TaNb5As2P4 [Imm2], -1% biaxial strain in the (001) plane by PBEsol => E_strained − E_unstrained 3.742 meV per atom, half-trace of the in-plane stress tensor (compression negative) -3.723 GPa
CsRbHgO2 [I4mm] by SevenNet-l3i5+D3(BJ) (machine-learned potential) => min. optical phonon freq. at Γ (imag. as negative) 50.76 cm^-1
NbVAu8 [Cmmm] by PET-OMat-S (machine-learned potential) (remark: without LO-TO splitting) => highest optical phonon frequency at Γ 208 cm^-1
monoclinic ZnN6 [C2], -2.4% biaxial strain in the (001) plane by PBEsol => min. optical phonon freq. at Γ (imag. as negative) 42.89 cm^-1, direction-averaged optical dielectric constant 3.161, isotropically averaged refractive index n(λ → ∞) 1.778
orthorhombic Li3CoNi5Ge3 [Imm2] by PBEsol => V/N 10.9 A^3/atom
monoclinic TiVMoSnS8 [P2/m] by mTASK => calculated energy gap 0.00 eV
WNi4 [I4/mmm], on the lattice of WRh4 by LDA => net magnetic moment μ 0.23 Bohr magnetons per atom
tetragonal Ru2PtAl3 [P4/mmm] by PBEsol => formation energy per atom -0.82 eV per atom
rock-salt AlAs [Fm-3m] by SCAN => V/N 18.2 A^3/atom; vs observed: AlAs (F-43m): volume = 22.67 Å³/atom (diffraction)
orthorhombic Pd5Hg [Cmmm] by PBEsol => B0 184 GPa
trigonal MgBeZnSe3 [P3m1], +1.2% shear strain between [1-100] and [0001] by PBEsol => min. optical phonon freq. at Γ (imag. as negative) 43.69 cm^-1, direction-averaged optical dielectric constant 6.037, isotropically averaged refractive index n(λ → ∞) 2.457
trigonal Mg3Hg3Se4Te2 [P3m1] by HSE06 => calculated lowest direct bandgap 0.422 eV
CdMgPt2Al [I-4m2] by SevenNet-0 (machine-learned potential) => V/N 19.2 A^3/atom
orthorhombic NbMoRh2Pt2Zn2 [C222] by PBEsol => min. optical phonon freq. at Γ (imag. as negative) 65.37 cm^-1
trigonal HfZr4S3Se7 [P3m1], +3% uniaxial strain along [11-20], other dimensions held by r2SCAN+D3(BJ) (remark: without LO-TO splitting) => highest optical phonon frequency at Γ 313 cm^-1
rhombohedral ordered AgAl0.5In0.5 [R3m] by r²SCAN => basal-plane ρλ 9.914 10⁻¹⁶ Ω m², out-of-plane (c-axis) ρλ product 12.05 10⁻¹⁶ Ω m²
HfNb2VC4 [I4/mmm] by PBEsol => B0 297 GPa
hexagonal Ca2AuCuP2 [P-6m2], +0.5% biaxial strain in the (10-10) plane by HSE06 => E_strained − E_unstrained 0.436 meV per atom, half-trace of the in-plane stress tensor (compression negative) 0.676 GPa
cubic WIrGe [F-43m] by LDA => calculated energy gap 0.00 eV
tetragonal Li2GeMoN4 [I-4], +1% biaxial strain in the (001) plane by PET-OMAD-S (machine-learned potential) => V/N 11.9 A^3/atom
AgCu2PS4 [Pmn21], +2.4% uniaxial strain along [010], other dimensions held by r2SCANh => calculated energy gap 2.20 eV
monoclinic Ga2Al2P3Sb [C2] by DD-RSH-CAM => calculated energy gap 1.76 eV
rhombohedral TiSnPtS6 [R3], +1.2% biaxial strain in the (0001) plane by rVV10 (remark: doubtful: the cells may differ in a second way, such as a distortion that only some of them made, so their differences needn't come from the stated change) => min. optical phonon freq. at Γ (imag. as negative) 56.20 cm^-1
monoclinic CsZnAs [C2/m] by ωB97X => calculated energy gap 5.56 eV